Simulation summary

According to RPBE+D3, Ag3Bi2SbS6 (P-3m1) has a formation energy per atom of -0.30 eV per atom. According to rev-vdW-DF2, Ga8Se7S (Pm) has a formation energy per atom of -0.58 eV per atom. At the PBEsol level, CaTi2GeO6 (Fm-3m) (at a pressure of 3 GPa) shows a cell parameter a of 7.646 Å, a density ρ of 4.524 g/cm^3, a mean nearest-neighbour distance of 2.070 Å, a distance from germanium to the closest atom in its first coordination shell of 2.703 Å, a longest Ge bond length in the first coordination shell of 2.703 Å and a volume change of -1.493 %. At the PET-OMAD-S (machine-learned potential) level, Ti5Nb (Pmm2) shows a formation energy per atom of 0.02 eV per atom. According to GFN1-xTB (tight binding), B2NP (P3m1) (remark: without LO-TO splitting) has a highest phonon wavenumber at q = 0 (without LO–TO splitting) of 890 1/cm. At the LDA level, CdSc2PbO6 (P-6m2) (in the ZnSc2PbO6 lattice) shows a theoretical band gap of 0.00 eV. At the PBE+D3(BJ) level, TaWSe2Te2 (P3m1) (+1.5% biaxial (0001) strain at constant perpendicular cell length) shows a theoretical band gap of 0.00 eV. According to PBE, Li5HfP3 (C2/c) ((001)-plane biaxial strain: -0.8%) has a cell parameter a of 13.20 Å, a b lattice parameter of 5.973 Å, a unit cell dimension c of 8.470 Å, a density ρ of 3.210 g/cm^3, a mean nearest-neighbour distance of 2.526 Å and a distance from lithium to the closest atom in its first coordination shell of 2.502 Å. According to PBE, SnSi7C8 (R3m) (-1% axial strain in the [0001] direction) has a cell parameter a of 3.162 Å, a unit cell dimension c of 61.54 Å, a density ρ of 3.846 g/cm^3, a mean nearest-neighbour distance of 1.890 Å, a distance from silicon to the closest atom in its first coordination shell of 1.836 Å and a longest Si bond length in the first coordination shell of 1.925 Å. According to WC, HfPbSiGeO8 (Imm2) has an average electron effective mass of 0.22 m₀. At the r2SCAN level, Na2Zn2O3 (P43212) ((100)-plane biaxial strain: -1%) shows a unit cell dimension c of 9.266 Å, a density ρ of 4.245 g/cm^3, a mean nearest-neighbour distance of 2.032 Å, a distance from sodium to the closest atom in its first coordination shell of 2.282 Å, a longest Na bond length in the first coordination shell of 2.412 Å and an ε_⊥ (normal to the (100) plane) of 0.979 %. In experiments on MgZnO2 (alloy, P63mc), the band gap is 4.5 eV (film). At the PBE0@PBE level, MgZnO2 (P4/mmm) shows a theoretical band gap of 4.46 eV.